First-principles data

DFT-r2SCAN gives Li8RhO6 (R-3, rhombohedral) an average volume per atom of 8 Å^3/atom.
DFT-r2SCAN predicts that KAlSb4 (Pnma) has an ε∞ (r2SCAN) of 11.21.
DFT-r2SCAN gives BaMg5O6 (C2/m, monoclinic) a total magnetic moment per atom of 0.0 μ_B/atom.
DFT-r2SCAN predicts that MnPd3Ge2 (Pmc21) has a density of 9.43 g/cc, an energy above the convex hull of competing phases of 20 meV per atom, an atomization energy per atom of 4.33 eV/atom and a N(EF) of 0.28 per eV per atom.
DFT-r2SCAN gives Fe3Co4Ga (P4/mmm) a largest site-resolved magnetic moment of 3.07 μ_B, a saturation magnetisation μ_0M_s of 1.91 T, a Fermi-level spin polarization magnitude of 80 % and an energetic preference for ferromagnetism over the lowest-lying alternative ordering of 241 meV per magnetic atom.
DFT-r2SCAN predicts that Y2PtGe (Amm2, orthorhombic) has a bulk modulus B of 98 GPa.
HSE06+D3 predicts that BiSbTe2S (R3m, rhombohedral) has a theoretical minimum vertical gap between the valence and conduction bands of 0.38 eV, a bandgap calculated with spin–orbit coupling (SOC) of 0.36 eV, a density of 7.19 g/cc and an energy above the convex hull of competing phases of 4 meV per atom.
DFT-r2SCAN gives calcium nitride chloride (R-3m, rhombohedral) a modulus of rigidity of 44 GPa and a Young's modulus of elasticity of 107 GPa.
r²SCAN+rVV10 predicts that the (101) face of NbIBr3 (Immm, orthorhombic) has a surface formation energy of 0.2 J/m².
DD-r²SCANH with spin-orbit coupling gives CuInSnS4 thiospinel (Imma, orthorhombic) a theoretical bandgap of 1.4 eV. Experimentally, CuInSnS4 (alloy, Fd-3m) has a band gap of 1.58 eV (80 K, photoluminescence).
derived from AMSET without the carriers' screening of phonons (r²SCAN's bands fitted to HSE06's, with spin-orbit coupling), and from the phonons' Boltzmann equation (r²SCAN) gives CaZn2O3 (Cmc21, orthorhombic) a dimensionless figure of merit at 900 K, optimized over hole concentration, with the phonon thermal conductivity scaled from 300 K of 0.084.
DFT-r2SCAN gives ScCoGa3 (Pm-3m, cubic) a largest site-resolved magnetic moment of 0.86 μ_B, a saturation magnetisation μ_0M_s of 0.05 T, a Fermi-level spin polarization magnitude of 7 % and an energetic preference for ferromagnetism over the lowest-lying alternative ordering of -6 meV per magnetic atom.
DFT-HSE06 predicts that Bi6WO12 (R-3, rhombohedral) has a theoretical minimum vertical gap between the valence and conduction bands of 3.61 eV and a bandgap calculated with spin–orbit coupling (SOC) of 2.76 eV.
DFT-r2SCAN predicts that K2Cu2ThS4 (C2/m) has a ΔEf of -1.4 eV/atom.
DFT-r2SCAN gives ZrNb2C3 (Immm, orthorhombic) a relative spread of the superconducting gap over the Fermi surface (r2SCAN, with any SOC correction) of 31 %, a r2SCAN London penetration depth λL in the clean limit, including any SOC correction of 43 nm, a coherence length ξ of the defect-free superconductor from r2SCAN, with any correction for spin-orbit interaction of 62 nm, a r2SCAN λ⟨ω²⟩ with spin-orbit correction where applied of 1253 meV², an ω_log (r2SCAN, with any SOC correction) of 28.1 meV and a pair-breaking current density in the absence of defects of 89.3 MA/cm².
DD-RSH-CAM with spin-orbit coupling predicts that cadmoselite (cadmium(II) selenide) has a theoretical minimum direct energy gap less the fundamental gap with the dielectric-dependent range-separated hybrid DD-RSH-CAM of 0.00 eV.